compound; space group; system; measured; theory; remark; result
ordered Mg0.5Zn0.5Te; P3m1, no. 156; (0001) in-plane biaxial strain of +0.8%; -; PBEsol; -; volume 31 Å³/atom
YLa; P-6m2, no. 187; at a pressure of 8 GPa; YLa (phase not stated) at ambient pressure: band gap = 0 eV (a metal, no gap); PBE; -; theoretical band gap 0.0 eV
MnPtFe2; I4/mmm, no. 139; -; -; PBEsol; not the ground state; volume 13 Å³/atom
Sn3Ag12Sb; Pmm2, no. 25; uniaxial strain ε = -0.8% along [001]; -; PET-OMat-S (machine-learned potential); -; "energy relative to the unstrained cell 0.132 meV/atom; uniaxial stress, positive in tension -0.264 GPa"
GaInSiGeO7; P1; -; -; PBE; -; mean electron effective mass 0.30 m_e
Hf3ZrNb2N6; P3m1; -3% biaxial strain in the (0001) plane; -; LDA; -; density of states within about 0.4 eV of the Fermi level 0.324 states/eV per atom
CrCa2SbO6; P21/m, no. 11; -; CrCa2SbO6 (P21/c): saturation moment per atom = 0.236 μB (powder, 5 K, magnetometry); r2SCAN; -; net magnetic moment 0.0 μB/atom
WMoS2Se2; Pm; +3% biaxial strain in the (001) plane; WMoS2Se2 (alloy, P63/mmc): optical gap = 1.74 eV (nanostructure, UV-Vis absorbance); HSE06@PBE; -; theoretical band gap 0.9 eV
ordered PbZr0.5Ti0.5O3; Pmm2, no. 25; (010) in-plane biaxial strain of +1%; -; PBE; -; "energy relative to the unstrained cell 0.992 meV/atom; mean in-plane stress, positive in tension 1.288 GPa"
zinc telluride; Cmcm, no. 63; constrained to the MnTe lattice; -; PBEsol; -; mean distance to the nearest neighbour 2.751 Å
BAlNP; R3m; +2% biaxial strain in the (0001) plane, other dimensions held; -; GW (G₀W₀@PBE); -; theoretical band gap 1.9 eV
cobalt monosilicide; Pnma, no. 62; -; CoSi (P213): density = 6.58 g/cm³; PBEsol; -; "density 6.349 g/cm³; mean distance to the nearest neighbour 2.264 Å; lattice constant a 5.300 Å; lattice constant b 2.884 Å; lattice constant c 5.957 Å; mean distance from the Co site to its 10 nearest neighbours 2.482 Å"
ordered YSc0.5In0.5N2; R-3m, no. 166; -; -; PBE; -; mean electron effective mass 0.41 m_e
AlCuPt; I4mm, no. 107; at a pressure of 9 GPa; -; PBE; -; "density of states within about 0.2 eV of the Fermi level 0.348 states/eV per atom; mean Fermi velocity 8.318 10⁵ m/s"
Al2Ga5PAs6; R3m, no. 160; -; -; GFN1-xTB (tight binding); -; "elastic constant C44 26.91 GPa; Poisson's ratio (Hill average) 0.273; Vickers hardness (empirical estimate) 4.367 GPa; longitudinal speed of sound in a polycrystal 4.527 km/s; transverse speed of sound in a polycrystal 2.528 km/s; elastic Debye temperature 294.0 K"
TiCu; R-3m; -; -; EAM (force field); doubtful: it relaxed to a cell whose proportions differ from the given one's by over 8%; lowest optical phonon at the zone centre (negative if imaginary) 117.2 cm⁻¹